Crystal, Space group, Method, Remark, Cell volume per atom [Å3/atom], lab value
Nb2Mo3, "R-3m, no. 166", r²SCAN+rVV10, -, 16, -
AgAu5O4, "C2/m, no. 12", MACE-MPA-0 (machine-learned potential), -, 17, -
Au2Rh2Ge2Se5S3, "Cm, no. 8", r²SCAN, -, 20, -
HfPdCuGa, "F-43m, no. 216", GGA-PBEsol, -, 15, -
TiNb5Ni6, Immm, r²SCAN, -, 14, -
CaBiSbO6, P312, SCAN, -, 14, -
SrRhZn, "P4/nmm, no. 129", PET-OMAD-S (machine-learned potential), -, 23, -
Ti3Br2Cl4, "P1, no. 1", HSE06+D3, -, 20, -
KAgSe, "P4/nmm, no. 129", r²SCAN+D3(BJ)-ATM, -, 25, volume = 25.84 Å³/atom (diffraction)
TaNi2, "Fmmm, no. 69", vdW-DF2, -, 14, TaNi2 (I4/mmm): volume = 13.11 Å³/atom (diffraction)
RbTlIn2I4, "P2/m, no. 10", mBEEF, -, 47, -
Pd8TeS, P-4, r²SCAN, -, 16, -
Mg3Au2Ag2, "R-3m, no. 166", r²SCAN, -, 18, -
tetragonal CsAgCl2, -, r²SCAN, -, 32, CsAgCl2 (Cmcm): volume = 29.84 Å³/atom (diffraction)
Rb5CuBi2, R-3m, PET-OMat-S+D3(BJ) (machine-learned potential), -, 41, -
ZrTiO4, "P2/c, no. 13", SevenNet-0 (machine-learned potential), -, 11, -
Pt3GeBi5, P31m, PET-OMAD-S (machine-learned potential), -, 24, -
cubic antiperovskite Ba3SnO, -, r²SCAN, -, 33, volume = 32.34 Å³/atom (diffraction)
Hg2Zn2S3Te, "P3m1, no. 156", MACE-MPA-0 (machine-learned potential), -, 26, -
KNaPdS2, "Cmc21, no. 36", GGA-PBEsol, -, 22, -
MnPt2Zn8, "Immm, no. 71", SevenNet-l3i5 (machine-learned potential), not the ground state, 15, -
NiCuSb2, "P-3m1, no. 164", MACE-MPA-0 (machine-learned potential), -, 19, volume = 18.26 Å³/atom (diffraction)
Cs3La3Te5S, Cm, r²SCAN, -, 42, -
Ni7RuSi12, "C222, no. 21", MACE-MPA-0 (machine-learned potential), -, 13, -